Calculated properties

formula & symmetry & system & functional & remark & result & observed \\
\hline
cubic K$_2$CuBiBr$_6$ & Fm$\bar{3}$m & under 1 GPa & DFT-PBE & - & a 10.92 Å; density 4.231 g/cm3; avg. NN distance r$_{NN}$ 2.884 Å; shortest center-to-vertex distance in the Cu coordination polyhedron 2.608 Å; longest Cu bond length in the first coordination shell 2.608 Å; (V − V$_0$)/V$_0$ -3.562 % & - \\
MnP-type CrP & Pnma & -4.5% biaxial strain in (100), no Poisson relaxation & RPBE & - & computed energy band gap 0.00 eV & - \\
high quartz (SiO$_2$) & - & -1.6% (0001) biaxial strain & PET-MAD-S 1.6 (machine-learned potential) & without LO-TO splitting & highest optical phonon frequency at Γ 1171 cm-1 & unstrained SiO2 (rutile (stishovite), P42/mnm): highest zone-centre phonon = 967 cm⁻¹ (Raman scattering) \\
rhombohedral In$_3$Al$_2$NP$_4$ & R3m & - & PET-OMat-S (machine-learned potential) & - & lowest optical-branch frequency at the BZ center (negative for an imaginary mode) 40.47 cm-1 & - \\
cubic Ru$_3$ZnN & Pm$\bar{3}$m & - & DFT-PBE & - & average volume per atom 12.8 Å^3/atom & - \\
rhombohedral TiVCN & R3m & - & DFT-PBEsol & - & density 5.719 g/cm3; avg. NN distance r$_{NN}$ 2.069 Å; a 2.944 Å; lattice parameter c 14.49 Å; average distance from the V site to its 6 nearest neighbors 2.068 Å & - \\
tetragonal MgGaAlSe$_4$ & I$\bar{4}$ & under 4 GPa & AM05 & - & orientationally averaged effective hole mass (harmonic average) 0.406 m₀ & - \\
orthorhombic HfWSiPd & Pmmm & - & LDA (VWN) & - & N(E) within ~0.2 eV of E$_F$ 0.562 states/eV per atom & - \\
tetragonal ZnIn$_2$Te$_4$ & I$\bar{4}$ & -0.5% (001) biaxial strain & HSE06@PBE & - & computed smallest valence-to-conduction band gap at the same k-point 1.650 eV & unstrained ZnIn2Te4 (I-4): smallest direct gap = 1.87 eV (reflectivity) \\
GaP & - & - & DFT-PBEsol & - & compression modulus 85 GPa & bulk modulus = 88.7 GPa \\
2H-GaAs & - & ε_[11$\bar{2}$0] = -2.25%, uniaxial & DFT (LDA) & - & computed smallest valence-to-conduction band gap at the same k-point 0.379 eV & unstrained GaAs (sphalerite, F-43m): band gap = 1.43 eV (at Γ) \\
rhombohedral BiSb$_3$SeTe$_5$ & R3m & +0.75% shear, axes [100] and [010] & PBE+D4 & doubtful: the gap is so narrow that the bands may be crossed or inverted & computed smallest valence-to-conduction band gap at the same k-point 0.082 eV & - \\
orthorhombic Fe$_2$AgCo & Cmmm & using the Fe$_2$RhCo cell parameters & DFT-PBE & - & N(E) within ~0.2 eV of E$_F$ 0.702 states/eV per atom; spin polarisation near the Fermi level -56.03 %; largest atomic spin magnetic moment 2.680 Bohr magnetons & - \\
tetragonal CuO & P4$_2$/mmc & - & WC & - & average volume per atom 10.7 Å^3/atom & CuO (C2/c): volume = 10.13 Å³/atom (diffraction) \\
monoclinic NaCrO$_2$ & C2/m & uniaxial ε_[001] = +3%, ε$_⊥$ = 0 & DFT-PBEsol & - & avg. NN distance r$_{NN}$ 2.099 Å; shortest center-to-vertex distance in the Cr coordination polyhedron 2.008 Å; longest Cr bond length in the first coordination shell 2.016 Å & - \\
Cd5Hg3S7Se & R3m & +4.5% uniaxial strain along [0001], other dimensions held & Stillinger-Weber (force field) & - & strain energy E$_s$ 17.47 meV/atom; uniaxial normal stress (compression negative) 4.800 GPa & - \\
trigonal Zr$_4$S$_7$Se & P3m1 & - & DFT-PBEsol & - & computed smallest valence-to-conduction band gap at the same k-point 0.947 eV & - \\
Cu2InAlO4 & P2/m & - & DFT-PBE & - & formation energy from the elements -1.50 eV atom⁻¹ & - \\
TaSi4C5 & P3m1 & -1.5% biaxial strain in the (0001) plane & DFT (r2SCAN) & - & a 3.091 Å; lattice parameter c 13.14 Å; density 5.396 g/cm3; avg. NN distance r$_{NN}$ 1.895 Å; shortest center-to-vertex distance in the Ta coordination polyhedron 2.024 Å; longest Ta bond length in the first coordination shell 2.164 Å & - \\
tetragonal HfZrO$_4$ & P$\bar{4}$m2 & - & revPBE & - & average volume per atom 11.7 Å^3/atom & - \\
orthorhombic TlCoTiO$_4$ & Pnma & - & PBE+U & - & formation energy from the elements -2.03 eV atom⁻¹ & - \\
orthorhombic VSi & Cmmm & - & LAK & - & N(E) within ~0.2 eV of E$_F$ 0.611 states/eV per atom; mean Fermi speed 4.963 10⁵ m/s & - \\
AgSbAsI & Pmc21 & - & SCAN & - & N(E) within ~0.4 eV of E$_F$ 0.314 states/eV per atom & - \\
orthorhombic SrTiNi$_2$Zn & Amm2 & +2% (001) biaxial strain & DFT (r2SCAN) & - & longest Sr bond length in the first coordination shell 3.328 Å; ε$_{zz}$ (z normal to the (001) plane) -1.941 % & - \\
Pb2CrO4 & I41/acd & - & DFT (r2SCAN) & - & magnetic moment per atom 0.00 μ_B/atom & - \\
alpha-LiSiNO & - & uniaxial ε_[010] = -3.6%, ε$_⊥$ = 0 & HSE06@PBE & - & computed smallest valence-to-conduction band gap at the same k-point 7.229 eV & - \\
CdTe & - & - & optB86b-vdW & - & arithmetic mean of the Voigt and Reuss shear moduli 12.49 GPa; Young's modulus E in the Hill approximation 33.82 GPa; second-order elastic constant C$_{11}$ 48.54 GPa; second-order elastic constant C$_{12}$ 33.68 GPa; second-order elastic constant C$_{44}$ 17.68 GPa & shear modulus = 14.2 GPa, Young's modulus = 37.3 GPa, C11 = 53.5 GPa (300 K), C12 = 36.9 GPa (300 K), C44 = 19.9 GPa (cubic, single crystal) \\
tetragonal BiTaO$_4$ & I4$_1$/a & using the BiVO$_4$ cell parameters & DFT-PBE & - & m$_e$* 1.05 m₀ & - \\
monoclinic Mg$_3$Zn$_4$O$_7$ & Cm & ordered Cm structure with 52% unlike-atom pairs & DFT-PBEsol & - & computed smallest valence-to-conduction band gap at the same k-point 1.593 eV & - \\
rhombohedral Ga$_3$Al$_2$As$_5$ & R3m & - & DFT-PBE & - & a 4.059 Å; lattice parameter c 49.67 Å; density 4.483 g/cm3; avg. NN distance r$_{NN}$ 2.483 Å & - \\
InGaS$_2$ & - & ultrathin sheet & PBE0@PBE & - & computed smallest valence-to-conduction band gap at the same k-point 3.686 eV & - \\
Ta2NbC3 & P-3m1 & - & PET-OMat-S (machine-learned potential) & - & lowest optical-branch frequency at the BZ center (negative for an imaginary mode) 86.09 cm-1 & - \\